Simulation summary

Task: estimate the hybrid DFT (HSE06) result for Hf2CAs in P6_3/mmc ((0001)-plane biaxial strain: -1%).
Answer: DOS near E_F (about ±0.2 eV) 0.389 states/eV per atom, E(ε) − E(0) 3.285 meV atom⁻¹ and average in-plane stress (σ_xx + σ_yy)/2 (tensile > 0) -3.373 GPa

Task: estimate the hybrid DFT (HSE06) result for BeP2 in P21/c.
Answer: calculated electronic band gap 1.8 eV

Q: What does DFT (PBEsol) give for Pb2ZrO4 in I4/mmm (remark: without LO-TO splitting)?
A: The ω_max(Γ) is 545 1/cm.

Q: What does AM05 give for La2Fe2O3S2 in I4/mmm (opposite spins on successive (101) layers)?
A: The DOS near E_F (about ±0.2 eV) is 0.762 states/eV per atom and the max. atomic spin moment m_s is 2.913 μ_B.
In the lab, La2Fe2O3S2 (anti-Sr2MnO2Mn2Sb2 type, tetragonal, I4/mmm) shows an ordered moment of 3.3 μB (for Fe, 1.8 K, neutron powder diffraction).

Q: What does evGW@r²SCAN give for tripotassium hexafluoroaluminate (K3AlF6) in I4/m (using the Rb3AlF6 cell parameters)?
A: The calculated electronic band gap is 11.3 eV.

Task: estimate the DFT (r2SCAN) result for VNb2Mo4 in R3m.
Answer: density 8.979 g/cm3, average distance from each atom to its closest neighbor 2.655 angstrom, unit cell dimension a 3.036 angstrom, unit-cell edge length c 43.14 angstrom and mean bond length between the V site and its 12 nearest neighbours 2.842 angstrom

Task: estimate the DFT (r2SCAN) result for Cd2MnO3 in P-3m1.
Answer: cell volume per atom 12 A^3/atom

Q: What does r²SCAN+rVV10 give for FeRu5Si4 in P4/mmm (remark: not the ground state; doubtful)?
A: The DOS near E_F (about ±0.2 eV) is 0.212 states/eV per atom.

Task: estimate the vdW-DF-cx result for RbLi2CrO4 in I-42m (spins alternating (001) planes).
Answer: max. atomic spin moment m_s 0.847 μ_B

Q: What does DFT (r2SCAN) give for CdMnSe2 in Cm ((001)-plane biaxial strain: -0.8%)?
A: The electron effective mass m* is 0.17 m_0.

Q: What does DFT (r2SCAN) give for ordered Na0.5Li0.5PbCl3 in R3?
A: The elastic tensor component C33 is 25.59 GPa, the elastic tensor component C44 is 11.00 GPa, the Poisson's ratio (Hill) is 0.330, the polycrystalline P-wave velocity is 2.830 km/s, the polycrystalline transverse sound velocity is 1.424 km/s and the Debye characteristic temperature from elastic data is 159.4 K.

Task: estimate the MACE-MPA-0 (machine-learned potential) result for ZnSiPAs in Cc.
Answer: cell volume per atom 21 A^3/atom

Q: What does sX-LDA give for In2GeS in Pmn2_1 (1.5 GPa)?
A: The calculated electronic band gap is 0.0 eV.

Q: What does PBEsol0 give for ZnIn2SnAs4 in I-42m?
A: The calculated electronic band gap is 1.2 eV.

Q: What does DFT (r2SCAN) give for La2CoAg in P2_1/m (+1.5% axial strain in the [010] direction)?
A: The calculated electronic band gap is 0.0 eV.

Q: What does WC give for Co3Sb in Pm-3m?
A: The elastic tensor component C44 is 140.7 GPa, the Poisson's ratio (Hill) is 0.271, the polycrystalline P-wave velocity is 6.142 km/s, the polycrystalline transverse sound velocity is 3.443 km/s and the Debye characteristic temperature from elastic data is 496.2 K.

Task: estimate the PET-OMat-S (machine-learned potential) result for W in Im-3m (-2.25% uniaxial strain along [111], other dimensions held).
Answer: E(ε) − E(0) 13.01 meV atom⁻¹ and uniaxial stress (+ tensile, − compressive) -11.93 GPa

Q: What does DFT (PBEsol) give for ZnFe2Se4 in C2/m?
A: The bulk modulus B is 79 GPa.

Task: estimate the DD-r²SCANH result for ordered Ga0.2Al0.8N in I4/m (-4.5% axial strain in the [100] direction).
Answer: calculated electronic band gap 5.4 eV

Q: What does r²SCAN+D3(BJ) give for InBiSb2S3Te3 in Cm (Cm-type order, 67% pairs of dissimilar atoms)?
A: The density is 6.003 g/cm3, the average distance from each atom to its closest neighbor is 2.738 angstrom, the unit cell dimension a is 14.09 angstrom, the unit-cell edge length b is 8.214 angstrom, the unit-cell edge length c is 10.98 angstrom and the ∠(a, c) of the conventional cell is 114.3 degrees.

Task: estimate the DFT (PBEsol) result for Sr2CaIn2As4 in C2/m (remark: doubtful: the gap is so narrow that the bands may be crossed or inverted).
Answer: calculated direct band gap 0.257 eV

Q: What does DFT-LDA give for FeAgO4 in I-4 ((100)-plane biaxial strain: +1.6%)?
A: The magnetic moment per atom is 0.2 Bohr magnetons per atom.

Q: What does MACE-MPA-0 (machine-learned potential) give for MgNi2Al in P4/mmm?
A: The minimum optical phonon frequency ω_min at the Γ point (imaginary modes negative) is 142.7 1/cm.

Task: estimate the DFT (r2SCAN) result for Ta4IrRhCo2 in Amm2 (on the lattice of Zr4IrRhCo2).
Answer: magnetic moment per atom 0.5 Bohr magnetons per atom